- orthorhombic ordered CsCuBr₂.₅I₀.₅ (Fmm2), cell parameters taken from Cs₂Au₂Br₅I: PBE0 calculated min. direct gap 1.698 eV
- monoclinic Al1 Ga3 In1 N8 Y3 (Pm), +1% strain applied along the [001] axis: HSE06@PBE calculated min. direct gap 2.659 eV
- anti-CdCl2-type Cs₂O: HSE06@PBE calculated min. direct gap 2.904 eV; vs expt.: smallest direct gap 2.2 eV (powder, 4.2 K, optical absorption)
- B2NP (P-4m2): RPBE calculated min. direct gap 0.611 eV
- stephanite (Ag₅SbS₄): TPSS calculated min. direct gap 0.738 eV; vs expt.: band gap 1.6 eV (stephanite)
- cubic Al1 N1 (F4̄3m), cell parameters taken from GaN: HSE06 calculated min. direct gap 5.023 eV; vs expt.: Al1 N1 (F-43m): smallest direct gap 5.93 eV (film, spectroscopic ellipsometry)
- Cs2PdC2 (P-3m1): HSE06 calculated min. direct gap 2.593 eV
- orthorhombic O6 Ti2 Zr1 (Immm), cell parameters taken from Hf₂ZrO₆: r²SCAN calculated min. direct gap 1.675 eV
- cubic Ba2 O6 Sn1 Zr1 (Fm3̄m), [001], [110] shear strain component = +1.2%: HSE06@PBE calculated min. direct gap 6.072 eV; vs expt.: unstrained BaZr0.5Sn0.5O3 (alloy, Pm-3m): band gap 4.2 eV (UV-vis diffuse reflectance at room temperature)
- ordered In₀.₇₅Ga₀.₂₅Se, isolated sheet: GLLB-SC calculated min. direct gap 3.005 eV
- CaSnO2 (R3m): HSE06@PBE calculated min. direct gap 3.301 eV
- tetragonal ordered Mg₀.₅Cd₀.₂₅Zn₀.₂₅O (P4/mmm), -3% equibiaxial strain in (001): LDA (remark: doubtful: the gap is so narrow that the bands may be crossed or inverted) calculated min. direct gap 2.649 eV
- tetragonal ordered CsCl₀.₅Br₀.₅ (P4/mmm), +2.4% equibiaxial strain in (001): PBE+D3(BJ) calculated min. direct gap 4.555 eV
- HfO2 (Pca21): PBEsol calculated min. direct gap 4.671 eV; vs expt.: HfO2 (monoclinic, P21/c): smallest direct gap 5.61 eV (powder, 300 K, diffuse reflectance)
- SnSiO4 (C2), +1% uniaxial strain along [100]: HSE06@PBE calculated min. direct gap 4.669 eV
- orthorhombic ordered W₀.₂₅Mo₀.₇₅S₂ (Pmm2), +2.4% equibiaxial strain in (001): PBE+D3(BJ) calculated min. direct gap 1.513 eV
- orthorhombic ordered Ga₀.₅Al₀.₅N (Pmn2₁), -0.8% equibiaxial strain in (001): LDA calculated min. direct gap 2.913 eV
- cubic SbNa₃ (Fm3̄m): HSE06@PBE calculated min. direct gap 1.106 eV; vs expt.: SbNa3 (hexagonal, P63/mmc): band gap 1.1 eV (n-type photocathode)
- tetragonal ordered HfSn₀.₅Si₀.₅O₄ (I4̄m2), +1.5% equibiaxial strain in (100): PBE0@PBE calculated min. direct gap 5.886 eV
- rhombohedral S1 Sb2 Te2 (R3m), +0.5% equibiaxial strain in (0001): LDA (VWN) calculated min. direct gap 0.411 eV
- orthorhombic Ge1 Hf1 O8 Si2 (Pmmm), +1.2% strain applied along the [100] axis: HSE06@PBE calculated min. direct gap 3.474 eV
- orthorhombic Pt1 Rb2 S2 (Immm): HSE06@PBE calculated min. direct gap 2.903 eV
- trigonal Ga2 In1 N3 (P3̄m1), +2% strain applied along the [112̄0] axis: HSE06@PBE calculated min. direct gap 1.974 eV
- YIn2N3 (P-3m1): r2SCAN+rVV10 calculated min. direct gap 1.219 eV